Calculated properties

[DFT (PBEsol)] Sr2NiCu in R3m: density of states within about 0.2 eV of the Fermi level = 0.753 states/eV per atom, shear modulus (Hill average) = 11.54 GPa, Young's modulus (Hill average) = 30.25 GPa, elastic constant C11 = 65.15 GPa, elastic constant C12 = 25.45 GPa, elastic constant C13 = 10.65 GPa
[DFT (PBEsol)] Rb4ZnSb2 in R-3m (remark: doubtful): mean electronic relative permittivity = 5.261, mean lattice thermal conductivity at 300 K = 0.638 W/(m K), lattice thermal conductivity across the c axis at 300 K = 0.699 W/(m K), lattice thermal conductivity along the c axis at 300 K = 0.516 W/(m K), mean lattice thermal conductivity at 300 K with a single isotope of each element = 0.639 W/(m K), long-wavelength refractive index (mean over directions) = 2.294
[DFT (PBEsol)] MoWTaN3 in R3: resistivity at 300 K = 25.5 μΩ cm
[DFT (PBEsol)] SrLiNaBr4 in Cm: volume = 30.6 Å³ per atom
[DFT (PBEsol)] NiFeP in P4/nmm: density of states within about 0.2 eV of the Fermi level = 1.030 states/eV per atom, spin polarisation near the Fermi level = -67.72 %, elastic constant C11 = 313.1 GPa, elastic constant C12 = 143.3 GPa, elastic constant C13 = 192.1 GPa, elastic constant C33 = 350.5 GPa
[r2SCAN0] B1 beryllium monoxide: calculated smallest direct gap = 12.03 eV [measured: BeO (wurtzite, P63mc): band gap 10.6 eV]
[PET-OMat-S+D3(BJ) (machine-learned potential)] Al2CaC2 in P-3m1, at 2 GPa: mean lattice thermal conductivity at 300 K = 31.62 W/(m K), lattice thermal conductivity across the c axis at 300 K = 36.74 W/(m K), lattice thermal conductivity along the c axis at 300 K = 21.39 W/(m K), mean lattice thermal conductivity at 300 K with a single isotope of each element = 32.51 W/(m K)
[SevenNet-0 (machine-learned potential)] Ta2AsPO10 in P-4m2: shear modulus (Hill average) = 60.49 GPa, Young's modulus (Hill average) = 156.4 GPa, highest zone-centre vibration of the computed cell = 1048 cm⁻¹, Poisson's ratio (Hill average) = 0.293, longitudinal speed of sound in a polycrystal = 5.953 km/s, transverse speed of sound in a polycrystal = 3.221 km/s
[PBEsol+DMFT] ordered Nb3Mo0.5W1.5 in Amm2: calculated band gap = 0.00 eV
[DFT (r2SCAN)] YInNa2IBr5 in P1: density = 3.723 g/cm³, mean distance to the nearest neighbour = 2.888 Å, lattice constant a = 7.466 Å, lattice constant b = 7.570 Å, lattice constant c = 8.156 Å, mean distance from the Y site to its 6 nearest neighbours = 2.852 Å
[DFT (r2SCAN)] Zn3VNb2Ti6 in Cmmm, -2.4% biaxial strain in the (001) plane (remark: without LO-TO splitting): highest zone-center phonon frequency = 271 cm⁻¹
[DFT (PBEsol)] SnGe2SiO8 in Immm (remark: without LO-TO splitting): highest zone-center phonon frequency = 850 cm⁻¹
[PBE0] RbNaZn2Sb2 in P-3m1: calculated smallest direct gap = 2.032 eV
[hybrid DFT (HSE06)] Mg3HfZr5N3 in Cm: formation energy = -0.94 eV per atom
[HLE17] cesium bisulfide in P2_1/m, +1% biaxial strain in the (010) plane, other dimensions held: calculated smallest direct gap = 4.468 eV
[SevenNet-0 (machine-learned potential)] HgLi2GeTe4 in I-42m: lowest optical phonon at the zone centre (negative if imaginary) = 31.56 cm⁻¹
[SOGGA] SnLa2MgO6 in R-3: calculated smallest direct gap = 4.341 eV
[DFT (PBEsol)] AlAgTi in P6_3/mmc (remark: without LO-TO splitting): highest zone-center phonon frequency = 312 cm⁻¹
[DFT (PBEsol)] SnInAs in F-43m (remark: doubtful: the cell is unstable against strain in DFT): elastic constant C11 = 43.68 GPa, elastic constant C12 = 48.50 GPa, elastic constant C44 = -19.90 GPa
[GFN1-xTB (tight binding)] titanium(II) selenide in P-6m2: volume = 18.1 Å³ per atom [measured: TiSe (P63/mmc): volume 17.06 Å³/atom (diffraction)]
[DFT (PBEsol)] Nb2Ta2Zr in C2/m: bulk modulus = 164 GPa
[DFT (PBEsol)] Sc2SiTe in R3m, on the lattice of Sc2GeTe: resistivity at 300 K = 32.3 μΩ cm
[PBEsol on HSE06 bands + SOC] r-boron nitride in R3m, at 1.5 GPa: electron mobility at 300 K (mean over directions) = 285.3 cm²/(V s), electron mobility at 300 K (in the basal plane) = 334.2 cm²/(V s), electron mobility at 300 K (along c) = 187.3 cm²/(V s), hole mobility at 300 K (mean over directions) = 140.6 cm²/(V s), hole mobility at 300 K (in the basal plane) = 194.2 cm²/(V s), hole mobility at 300 K (along c) = 33.26 cm²/(V s) [measured: BN (F-43m) at ambient pressure: electron mobility 825 cm²/(V s) (295 K, Hall mobility, Hall effect); BN (cubic, F-43m): hole mobility 500 cm²/(V s) (5e+18 carriers per cm³, Hall mobility, p-type), hole mobility 500 cm²/(V s) (300 K, p-type, acceptor concentration 5e18 cm-3); BN (cubic, F-43m) at ambient pressure: electron mobility 200 cm²/(V s) (300 K); BN (zincblende, F-43m): electron mobility 200 cm²/(V s) (n-type, highest achieved, donor density 6e16 cm-3)]
[hybrid DFT (HSE06)] MgHgZn2Te4 in I-42m: elastic constant C33 = 60.71 GPa, elastic constant C44 = 24.64 GPa, highest zone-centre vibration of the computed cell = 265.9 cm⁻¹, Poisson's ratio (Hill average) = 0.312, longitudinal speed of sound in a polycrystal = 3.442 km/s, transverse speed of sound in a polycrystal = 1.800 km/s
[PET-OMat-S (machine-learned potential)] NbMoAs2 in P3m1: formation energy = -0.40 eV per atom
[DFT (LDA)] KCs2At3 in P-3m1: elastic Debye temperature = 95.96 K
[DFT (PBEsol)] Ag2MgGeS4 in I-4, on the lattice of MgAg2SnS4: lowest optical phonon at the zone centre (negative if imaginary) = 39.52 cm⁻¹
[HSE12] EuLaPo2 in P4/mmm: volume = 37.0 Å³ per atom
[DFT (PBEsol)] Ga2SbN2As in P3m1 (remark: without LO-TO splitting): highest zone-center phonon frequency = 560 cm⁻¹
[hybrid DFT (HSE06)] HgCdSr4As4 in Cm, +0.5% biaxial strain in the (001) plane: calculated band gap = 0.86 eV
[MACE-MPA-0 (machine-learned potential)] GaRu3Ti2 in P4/mmm: elastic constant C44 = 97.80 GPa, Poisson's ratio (Hill average) = 0.282, longitudinal speed of sound in a polycrystal = 6.392 km/s, transverse speed of sound in a polycrystal = 3.519 km/s, elastic Debye temperature = 481.0 K
[DFT (PBEsol)] ordered Sr0.5Ca0.5F in R-3m: density of states within about 0.2 eV of the Fermi level = 0.244 states/eV per atom, shear modulus (Hill average) = 21.33 GPa, Young's modulus (Hill average) = 55.32 GPa, elastic constant C11 = 74.57 GPa, elastic constant C12 = 31.41 GPa, elastic constant C13 = 29.76 GPa